| crystal | space group | system | functional | remark | result | experiment |
|---|---|---|---|---|---|---|
| Ti$_{3}$S$_{2}$Te$_{4}$ | P3m1 | at 2 gigapascals | LDA | - | density of states within about 0.2 eV of the Fermi level 0.447 states/eV per atom | - |
| AuCuGa$_{4}$ | P4/mmm | - | r²SCAN | - | density of states within about 0.2 eV of the Fermi level 0.279 states/eV per atom; Drude plasma energy (mean over directions) 7.315 eV; Drude plasma energy (in the basal plane) 7.614 eV; Drude plasma energy (along c) 6.676 eV; resistivity times mean free path, ρλ (mean over directions) 10.85 10⁻¹⁶ Ω m²; resistivity times mean free path, ρλ (in the basal plane) 10.23 10⁻¹⁶ Ω m² | - |
| Ca2AuAg | P4/mmm | - | HSE12s | - | density of states within about 0.2 eV of the Fermi level 0.621 states/eV per atom; mean Fermi velocity 6.725 10⁵ m/s | - |
| TiPt$_{2}$S$_{2}$Se$_{4}$ | P3m1 | at 2 gigapascals | LDA | - | density of states within about 0.2 eV of the Fermi level 0.292 states/eV per atom | - |
| WC-type MoC | - | (10$\bar{1}$0) plane strained biaxially by +1% | AM05 | - | density of states within about 0.2 eV of the Fermi level 0.218 states/eV per atom; mean Fermi velocity 5.478 10⁵ m/s | - |
| PdAg | Pmmn | - | PBEsol | - | density of states within about 0.2 eV of the Fermi level 0.582 states/eV per atom; mean Fermi velocity 4.209 10⁵ m/s; Drude plasma energy (mean over directions) 5.244 eV; resistivity times mean free path, ρλ (mean over directions) 10.52 10⁻¹⁶ Ω m² | - |
| Ag2CoSn | P63/mmc | on the lattice of Mg2CoSn | PBEsol | - | density of states within about 0.2 eV of the Fermi level 0.880 states/eV per atom; spin polarisation near the Fermi level -34.97 %; largest spin moment on one atom 0.743 μB | - |
| NbVB$_{2}$ | Pmc2$_{1}$ | - | PBEsol | - | density of states within about 0.2 eV of the Fermi level 0.264 states/eV per atom; shear modulus (Hill average) 216.3 GPa; Young's modulus (Hill average) 515.5 GPa; Poisson's ratio (Hill average) 0.192; longitudinal speed of sound in a polycrystal 9.145 km/s; transverse speed of sound in a polycrystal 5.648 km/s | - |
| Ba$_{2}$MoO$_{4}$ | I4/mmm | - | PBEsol+SOC | - | density of states within about 0.2 eV of the Fermi level 0.391 states/eV per atom | - |
| HfV$_{4}$Mo$_{3}$ | P4/mmm | - | TM | - | density of states within about 0.2 eV of the Fermi level 1.238 states/eV per atom | - |
| LaAu2AgAl2 | P-3m1 | - | HSE06 | - | density of states within about 0.2 eV of the Fermi level 0.431 states/eV per atom | - |
| MoRu$_{4}$Co | R3 | - | BEEF-vdW | - | density of states within about 0.2 eV of the Fermi level 1.292 states/eV per atom | - |
| Y2PtAg | P4/mmm | - | r²SCAN | - | density of states within about 0.2 eV of the Fermi level 0.634 states/eV per atom; mean Fermi velocity 6.128 10⁵ m/s; Drude plasma energy (mean over directions) 5.844 eV; Drude plasma energy (in the basal plane) 5.902 eV; Drude plasma energy (along c) 5.728 eV; resistivity times mean free path, ρλ (mean over directions) 9.695 10⁻¹⁶ Ω m² | - |
| In$_{4}$NAs$_{3}$ | P3m1 | at 4.5 gigapascals | PBEsol | - | density of states within about 0.2 eV of the Fermi level 0.100 states/eV per atom | - |
| SnSTe | P$\bar{6}$m2 | - | PBEsol | - | density of states within about 0.2 eV of the Fermi level 0.637 states/eV per atom | - |
| Mn$_{2}$AlB$_{2}$ MAB phase | Cmmm | (001) plane strained biaxially by +3% | HSEsol | doubtful: the run may have ended in a false, metastable or unconverged electronic or spin state | density of states within about 0.2 eV of the Fermi level 0.240 states/eV per atom; spin polarisation near the Fermi level -19.14 %; largest spin moment on one atom 0.951 μB | unstrained Mn2AlB2 (Cmmm): ordered moment 0.71 μB (for Mn, 1.6 K, neutron powder diffraction) |
| Sc$_{2}$SeS | R$\bar{3}$m | - | SCAN+rVV10 | - | density of states within about 0.2 eV of the Fermi level 0.483 states/eV per atom; mean Fermi velocity 4.163 10⁵ m/s | - |
| WMoAl$_{2}$ | Cmmm | - | r²SCAN | - | density of states within about 0.2 eV of the Fermi level 0.557 states/eV per atom; mean Fermi velocity 7.099 10⁵ m/s; Drude plasma energy (mean over directions) 7.535 eV; resistivity times mean free path, ρλ (mean over directions) 7.107 10⁻¹⁶ Ω m² | - |
| Pd$_{2}$CuSn | I4/mmm | -4.5% biaxial strain in (010), no Poisson relaxation | r²SCAN | - | density of states within about 0.2 eV of the Fermi level 0.340 states/eV per atom; mean Fermi velocity 8.935 10⁵ m/s; energy relative to the unstrained cell 76.00 meV/atom; mean in-plane stress, positive in tension -20.05 GPa | - |
| Pt3TeSSe4 | P3m1 | -1% biaxial strain in the (0001) plane | HSEsol | - | density of states within about 0.2 eV of the Fermi level 0.106 states/eV per atom | - |
| AlTe | P63/mmc | - | HSE06+D3(BJ) | - | density of states within about 0.2 eV of the Fermi level 0.225 states/eV per atom; mean Fermi velocity 10.96 10⁵ m/s | - |
| gupeiite (Fe$_{3}$Si) | - | - | r²SCAN | - | density of states within about 0.2 eV of the Fermi level 0.717 states/eV per atom; mean Fermi velocity 4.115 10⁵ m/s; spin polarisation near the Fermi level -42.00 %; largest spin moment on one atom 2.657 μB | ordered moment 2.4 μB (for Fe) |
| Mg$_{2}$Sc$_{6}$NO | Fm$\bar{3}$m | - | HSE06 | doubtful: the average over energy may be far from the value at the Fermi level itself, and can even change the other way | density of states within about 0.2 eV of the Fermi level 0.297 states/eV per atom | - |
| NbNiSn | F$\bar{4}$3m | at 1.5 gigapascals | r2SCAN+rVV10 | - | density of states within about 0.2 eV of the Fermi level 1.113 states/eV per atom; mean Fermi velocity 2.463 10⁵ m/s | - |
| TiFeCoSi | F$\bar{4}$3m | - | PBEsol | - | density of states within about 0.2 eV of the Fermi level 0.500 states/eV per atom; mean Fermi velocity 2.205 10⁵ m/s; spin polarisation near the Fermi level 94.66 %; largest spin moment on one atom 0.585 μB | - |
| Sr$_{2}$PtZn | P4/mmm | - | r²SCAN | - | density of states within about 0.2 eV of the Fermi level 0.533 states/eV per atom; Drude plasma energy (mean over directions) 5.018 eV; Drude plasma energy (in the basal plane) 4.867 eV; Drude plasma energy (along c) 5.308 eV; resistivity times mean free path, ρλ (mean over directions) 14.79 10⁻¹⁶ Ω m²; resistivity times mean free path, ρλ (in the basal plane) 15.18 10⁻¹⁶ Ω m² | - |
| TiAu$_{2}$Sn | P4/mmm | - | LAK | - | density of states within about 0.2 eV of the Fermi level 0.691 states/eV per atom; mean Fermi velocity 3.986 10⁵ m/s | - |
| Fe$_{7}$Al$_{2}$ | P$\bar{3}$m1 | +3.6% biaxial strain in (0001), no Poisson relaxation | r2SCAN+rVV10 | - | density of states within about 0.2 eV of the Fermi level 0.501 states/eV per atom; spin polarisation near the Fermi level -39.04 %; largest spin moment on one atom 2.726 μB | - |
| PtAu2Cu | Cmmm | - | HSE06 | - | density of states within about 0.2 eV of the Fermi level 0.258 states/eV per atom; mean Fermi velocity 9.140 10⁵ m/s; shear modulus (Hill average) 43.96 GPa; Young's modulus (Hill average) 121.4 GPa; Poisson's ratio (Hill average) 0.381; longitudinal speed of sound in a polycrystal 3.635 km/s | - |
| Ta4AlC2As | P-6m2 | - | HSE06 | - | density of states within about 0.2 eV of the Fermi level 0.274 states/eV per atom | - |
| TaW$_{2}$Ti | C2/m | - | LDA | - | density of states within about 0.2 eV of the Fermi level 1.155 states/eV per atom; mean Fermi velocity 4.411 10⁵ m/s | - |
| MoCu$_{2}$Ni | P4/mmm | - | r2SCAN+rVV10 | doubtful: a missing or small moment may come from starting with too little spin, or none | density of states within about 0.2 eV of the Fermi level 1.316 states/eV per atom; mean Fermi velocity 2.709 10⁵ m/s | - |